We ran r2SCAN on monoclinic RbV4O10 (C2/m) and found that its magnetic moment is 0.1 Bohr magnetons per atom.

When K3SbTe4 (R3c) (-2.4% uniaxial strain along [11-20]) is calculated with PW91, the directionally averaged hole effective mass (harmonic mean) is 0.938 m₀.

We ran Stillinger-Weber (force field) on trigonal CdHgS2 (P3m1) (uniaxial [11-20] strain of +1%) and found that its cell volume per atom is 25 Å³ per atom.

When tetragonal WAl4 (I4/m) ((100) plane strained biaxially by -2.4%) is calculated with SevenNet-0 (machine-learned potential), the ΔE vs. the undeformed cell is 4.588 meV per atom and the mean in-plane stress (negative in compression) is -2.070 GPa.

As measured, InP (F-43m) has a density of 4.81 g/cm³. When hexagonal InP (P-6m2) is calculated with PBE, the density is 5.483 g/cm3, the mean nearest-neighbour distance is 2.811 Å, the unit-cell edge length a is 3.849 Å, the c lattice constant is 3.442 Å and the d_min(In–any atom) is 2.811 Å.

When AlN (Fm-3m) is measured, a = 4.045 Å (powder). When AlN (wurtzite, P63mc) is measured, the density is 3.3 g/cm³ (298 K). We ran PBEsol on cubic AlN (Fm-3m) and found that its unit-cell edge length a is 4.045 Å, its density is 4.114 g/cm3, its mean nearest-neighbour distance is 2.022 Å, its smallest first-neighbour distance of nitrogen is 2.022 Å and its d_max from N to its first coordination shell is 2.022 Å.

We ran r2SCAN on tetragonal Sn2GeC (P-4m2) ((001) plane strained biaxially by +2%) and found that its strain perpendicular to the (001) plane is -1.656 %.

When rhombohedral CdZn2In2O6 (R3m) is calculated with PBE, the electron band mass is 0.11 m₀.

When trigonal VMo3N4 (P-3m1) ((0001) plane strained biaxially by -1%) is calculated with PBEsol, the computed band gap E_g is 0.0 eV.

We ran PBE+U on cubic Eu12Pd6Ge (Im-3) and found that its unit-cell edge length a is 10.65 Å.

When zinc-blende SiGe is calculated with LDA, the isotropic shear modulus μ (Hill approximation) is 58.59 GPa, the VRH Young's modulus is 143.1 GPa and the total energy with respect to the R-3m structure is 6.57 meV per atom.

We ran PBEsol on trigonal W3CrN4 (P3m1) (same cell size and shape as W3MoN4) and found that its DOS within ~0.2 eV of E_F is 0.854 states/eV per atom and its maximum site-projected spin moment is 0.000 μ_B.

When GeTaCSn (Pmm2) is calculated with PBE, the density is 7.992 g/cm3, the mean nearest-neighbour distance is 2.255 Å, the unit-cell edge length a is 3.313 Å, the cell parameter along the b axis is 3.744 Å, the c lattice constant is 6.436 Å and the avg. NN distance at the Ta site (2 neighbors) is 2.079 Å.

When orthorhombic TiAl2N3 (Pmmn) is calculated with WC, the DOS within ~0.4 eV of E_F is 0.167 states/eV per atom.

When tetragonal HfZr4O10 (I4/m) is calculated with r2SCAN, the cell volume per atom is 11 Å³ per atom.

We ran rev-vdW-DF2 on hexagonal WPI (P-6m2) and found that its DOS(E_F) is 0.570 states/eV per atom.